DFT results

| formula | space group | case | theory | remark | result | lab value |
|---|---|---|---|---|---|---|
| ordered Hg0.25Zn0.75Te | No. 8 | - | DFT (PBE) | - | CBM effective mass 0.05 mₑ | - |
| Hf3V3Al6C10 | P-3m1 | -1.5% biaxial strain in the (0001) plane | MACE-MPA-0 (machine-learned potential) | - | strain-induced change in total energy 8.734 meV/atom; average of the two in-plane principal stresses (tension taken as positive) -8.549 GPa | - |
| 4H-carborundum | - | +1% (0001) biaxial strain | non-SCC DFTB (tight binding) | - | strain-induced change in total energy 3.321 meV/atom; average of the two in-plane principal stresses (tension taken as positive) 4.836 GPa | - |
| FeNiN | No. 123 | +1% (001) biaxial strain | DFT (PBEsol) | - | mean atomic volume 9 Å^3/atom | - |
| ordered Mg0.5Zn0.5O | No. 166 | [0001] axis strained by -2.25%, remaining dimensions unchanged | DFT (PBEsol) | - | lowest optical phonon frequency at Γ (imaginary shown as negative) 179.0 cm⁻¹; ⟨ε∞⟩ 3.984 | - |
| ordered Ge0.75Si0.25O2 | No. 5 | +2% (001) biaxial strain | r2SCAN meta-GGA | - | lattice constant a 7.187 Å; length of lattice vector b 7.179 Å; cell parameter along the c axis 6.987 Å; mass density 3.445 g/cm³; average nearest-neighbor distance ⟨dNN⟩ 1.693 Å; shortest bond length from Si to its first coordination sphere 1.622 Å | - |
| PbSnSe2Te | No. 160 | - | DFT-LDA | - | DOS near EF (about ±0.2 eV) 0.410 states/eV per atom | - |
| SnSi6Ge7 | C2 | - | DFT (PBEsol) | - | shortest bond length from Si to its first coordination sphere 2.393 Å; maximum first-shell bond length around silicon 2.423 Å | - |
| CdS (cadmium monosulfide) | No. 194 | under 3 GPa pressure | DFT (PBE) | doubtful | εs 28 | CdS (P63mc) at ambient pressure: static permittivity = 9.53 (single crystal, SAW substrate) |
| WGeSi2O8 | C2/m | - | PET-MAD-S 1.6 (machine-learned potential) | - | G_VRH 146.7 GPa; aggregate Young's modulus Y (VRH) 369.8 GPa | - |
| WMoS2Se2 | Cm | +3.6% uniaxial strain along [001], other dimensions held | DFT (PBE) | - | hole effective mass mh* harmonically averaged over directions 0.690 mₑ | - |
| NaAu3S2 | No. 12 | - | DFT (PBE) | - | mean atomic volume 25 Å^3/atom | - |
| Ru3Rh | No. 221 | - | r2SCAN meta-GGA | - | mean atomic volume 14 Å^3/atom | - |
| Zr10Al3Sb3 | P-62m | +1.2% biaxial strain in the (0001) plane | DFT (PBE) | - | DOS near EF (about ±0.4 eV) 0.654 states/eV per atom; strain-induced change in total energy 5.187 meV/atom; average of the two in-plane principal stresses (tension taken as positive) 3.087 GPa | - |
| ordered MgSn0.5Ge0.5O3 | No. 146 | - | DFT (PBE) | - | CBM effective mass 0.30 mₑ | - |
| BaPbZr2O6 | P4/mmm | - | HSE06 hybrid DFT | - | theoretical band-gap energy 4.6 eV | - |
| zinc-blende ZnSe | F-43m | +3% biaxial strain in the (111) plane, other dimensions held | PBEsol+D3 | - | theoretical direct band gap 0.750 eV | ZnSe (F-43m): band gap = 2.7 eV (p-type) |
| Mg3ZnO4 | P3m1 | - | MACE-MPA-0 (machine-learned potential) | - | K0 122 GPa | - |
| HfSiO4 | Fmmm | -2.4% uniaxial strain along [010] | r2SCAN meta-GGA | - | maximum first-shell bond length around hafnium 1.933 Å; strain averaged over the two transverse directions 0.957 % | - |
| InScMn2O6 | No. 164 | - | MACE-MPA-0 (machine-learned potential) | - | G_VRH 61.50 GPa; aggregate Young's modulus Y (VRH) 163.8 GPa; C11 228.4 GPa; C12 153.1 GPa; C13 109.9 GPa; C33 253.5 GPa | - |
| Sr2ZrTiO6 | P4/mcc | - | DFT (PBE) | - | CBM effective mass 0.78 mₑ | - |
| TiBiFe2O6 | No. 146 | under 3 GPa pressure | DFT (PBE) | - | lattice constant a 5.310 Å; cell parameter along the c axis 14.19 Å; mass density 6.677 g/cm³; average nearest-neighbor distance ⟨dNN⟩ 1.993 Å; shortest bond length from Fe to its first coordination sphere 1.964 Å; maximum first-shell bond length around iron 2.190 Å | - |
| HfSiSe (hafnium silicon selenide) | No. 129 | -1% (001) biaxial strain | DFT (PBEsol) | - | lattice constant a 3.552 Å; cell parameter along the c axis 8.282 Å; mass density 9.076 g/cm³; average nearest-neighbor distance ⟨dNN⟩ 2.649 Å; shortest bond length from Se to its first coordination sphere 2.717 Å; maximum first-shell bond length around selenium 3.191 Å | unstrained HfSiSe (P4/nmm): a = 3.63, c = 8.32 Å; unstrained HfSiSe (tetragonal, P4/nmm): density = 8.65 g/cm³ (X-ray density) |
| ZrNbP | Pnma | -1.2% biaxial strain in the (001) plane | PET-MAD-S 1.6 (machine-learned potential) | - | mean atomic volume 17 Å^3/atom | unstrained ZrNbP (Pnma): volume = 17.08 Å³/atom (diffraction) |
| ZnZrO3 | R3c | - | SevenNet-l3i5 (machine-learned potential) | - | ΔEf -2.5 eV per atom | - |
| hexagonal yttrium monoaluminate | No. 194 | - | DFT (PBEsol) | - | hole effective mass mh* harmonically averaged over directions 1.159 mₑ | - |
| Li3SbNi2O6 | No. 15 | -0.75% (100) biaxial strain | PET-OMat-S (machine-learned potential) | - | mean atomic volume 10 Å^3/atom | unstrained Li3SbNi2O6 (C2/m): volume = 9.40 Å³/atom (298 K, diffraction) |
| HfSnSe2Te2 | - | sheet | DFT (PBEsol) | - | DOS near EF (about ±0.2 eV) 0.260 states/eV per atom | - |
| Cd2ZnS2Se | No. 119 | +1% (001) biaxial strain | PET-OMat-S (machine-learned potential) | without LO-TO splitting | highest optical phonon frequency at Γ 275 cm⁻¹ | - |
| RuCo2Ni | No. 156 | - | DFT (PBEsol) | - | lattice constant a 2.550 Å; cell parameter along the c axis 7.987 Å; mass density 10.25 g/cm³; average nearest-neighbor distance ⟨dNN⟩ 2.444 Å | - |
| ordered MgS0.5Se0.5 | No. 115 | - | HSE06@PBE | - | theoretical direct band gap 3.668 eV | - |
| ordered Ba0.5Sr0.5TiO3 | No. 44 | - | MACE-MPA-0 (machine-learned potential) | - | mean atomic volume 13 Å^3/atom | - |